Ga5P3Sb2 (R3m), +2% biaxial strain in the (11-20) plane | HISS | cell volume per atom 23.9 A^3/atom
Na2PbSnCl6 (R3) | PBEsol+D3 | cell volume per atom 26.9 A^3/atom
cubic antiperovskite Sr3GeO (Pm-3m) | MS-PBEl | cell volume per atom 26.5 A^3/atom [expt.: Sr3GeO (Pnma): volume 25.73 Å³/atom (diffraction)]
IrRhZnAl (F-43m) | SevenNet-l3i5 (machine-learned potential) | cell volume per atom 13.8 A^3/atom